First-principles data

rhombohedral In5PAs2Sb2 (space group R3m), (11-20) slab, 8.9 Å film
functional: PBE
mean NN distance: 2.690 Å
height difference between the highest and lowest nuclei in the film: 7.839 Å
shortest nearest-neighbor distance: 2.549 Å

hexagonal MoVS4 (space group P-6m2), H_i⁰ defect, 24-atom cell
functional: PBE+D3(BJ)
average DOS within approximately ±0.4 eV of the Fermi level: 0.275 states/eV per atom

orthorhombic Cd3SSe2 (space group Imm2), (010) slab, 12.7 Å film
functional: PBE
CBM depth below vacuum: 4.58 eV

CdHgSSe (space group R3m)
functional: HSE06
calculated electronic band gap: 0.75 eV

monoclinic CdBiO2Cl (space group P2_1/m)
functional: LDA
calculated electronic band gap: 2.82 eV

monoclinic ordered GeS0.5Te0.5 (space group Cm), (010) slab, 12.1 Å film
functional: PBE
ionization potential (IP): 4.99 eV

InBi, (110)-cut slab, about 10 Å thick, with P for the outermost Bi
functional: PW91
remark: doubtful: the gap is so narrow that the bands may be crossed or inverted
calculated direct band gap: 0.145 eV

monoclinic MnCo3Pt2Ni2 (space group C2/m)
functional: PBEsol
atomic volume: 12.0 Å^3/atom

rhombohedral ScYO3 (space group R3c)
functional: r2SCAN
lattice parameter a: 5.571 Å
lattice parameter c: 14.41 Å

tetragonal Na2Zn2PSb (space group P4mm)
functional: PBEsol
lattice parameter a: 4.193 Å
lattice parameter c: 7.182 Å
ρ: 4.332 g cm⁻³
mean NN distance: 2.731 Å
mean interatomic distance between phosphorus and its 4 nearest neighbouring atoms: 2.522 Å

w-BN (space group P63mc), (11-20) surface, 7.7 Å film
functional: PBE
ionization potential (IP): 6.63 eV

tetragonal Ta2VC3 (space group I4/mmm), (110) slab, 6.5 Å film
functional: PBE
average DOS within approximately ±0.2 eV of the Fermi level: 0.524 states/eV per atom

MoOSe (space group P213), In substituting for Mo, 12.5% In
functional: PBEsol
lattice parameter a: 5.628 Å
average distance from the impurity site to the 3 nearest atoms: 2.405 Å
per-atom volume change ΔV/V0: 3.586 %

monoclinic WGeSi (space group Cm), Ga_Si defect (next to 5 Ge and 5 W), 1 in 12
functional: PBEsol
substitutional energy: 0.37 eV

Y4S3O3 (space group Pnc2)
functional: r2SCAN
mixing energy relative to Y2O3 and Y2S3 in the Pbcn structure: 155.9 meV/atom

monoclinic Mo2SbS2 (space group P2_1/m)
functional: MACE-MPA-0 (machine-learned potential)
E_form: -0.53 eV per atom

Cd3SeS2 (space group Imm2), (100) surface, 6.3 Å film
functional: PBEsol
surface energy γ: 0.43 J m-2

monoclinic Ga3Al3As3Bi2Sb (space group Cm), (010) slab, 19.2 Å film
functional: LDA
remark: doubtful: it includes the strain energy of another functional's geometry
surface energy γ: 0.59 J m-2

SrCu2As2 (space group I4/mmm), Au substituting for Cu, 1 in 10
functional: r2SCAN
substitutional energy: 0.29 eV

Ge3P4 (space group P63/m)
functional: PET-OMAD-S (machine-learned potential)
E_form: 0.23 eV per atom

BiSbTe3 (space group R3m), neutral Sb vacancy, 35-atom cell
functional: LDA
calculated maximum bandgap in the neighbourhood of the Fermi energy: 0.363 eV
calculated HOMO-LUMO gap: 0.000 eV

V3B4 (space group Immm)
functional: PET-MAD-S 1.6 (machine-learned potential)
atomic volume: 8.4 Å^3/atom
observed: volume = 8.62 Å³/atom (295 K, diffraction)

tetragonal Fe2AsCl (space group P4mm), S_Cl defect, 25% S
functional: rev-vdW-DF2
lattice parameter a: 3.448 Å
lattice parameter c: 5.878 Å
average distance from the impurity site to the 4 nearest atoms: 2.224 Å
per-atom volume change ΔV/V0: -1.562 %

cubic PdTe2 (space group Pa-3), V_Te⁰ defect, 24-atom cell, Te-rich
functional: PBEsol
remark: doubtful
E_form: 1.76 eV

HgZn4Se4Te (space group Imm2)
functional: PBE
harmonic average of the effective mass of holes over crystal directions: 0.122 mₑ
VRH shear modulus G: 22.53 GPa
polycrystalline Young's modulus (Hill): 58.83 GPa
Hill-averaged Poisson ratio: 0.306
vL (polycrystal): 3.738 km/s

Sc7Cl10 (space group C2/m), neutral H interstitial, 51-atom cell, Cl-rich
functional: PBEsol
E_form: -1.21 eV

Sc3Al2N5 (space group C2/m), (100) surface, 4.4 Å film
functional: PBEsol
mean NN distance: 1.901 Å
height difference between the highest and lowest nuclei in the film: 3.287 Å
shortest nearest-neighbor distance: 1.822 Å

monoclinic Sn3Ag4In5 (space group Cm)
functional: r2SCAN
mean interatomic distance between tin and its 9 nearest neighbouring atoms: 3.220 Å

ε-Fe, (11-20) slab, 3.6 Å film
functional: PBE
remark: doubtful
average DOS within approximately ±0.2 eV of the Fermi level: 1.938 states/eV per atom

MgAgAs-type TiPtGe, (110) slab, 8.4 Å film
functional: PBEsol
surface energy γ: 2.15 J m-2

orthorhombic TiGeSi (space group F222), (110) slab, 8.4 Å film
functional: PET-OMat-S (machine-learned potential)
surface energy γ: 1.80 J m-2

monoclinic W2MoS5Se (space group Cm)
functional: rev-vdW-DF2
remark: doubtful
CBM effective mass: 0.60 mₑ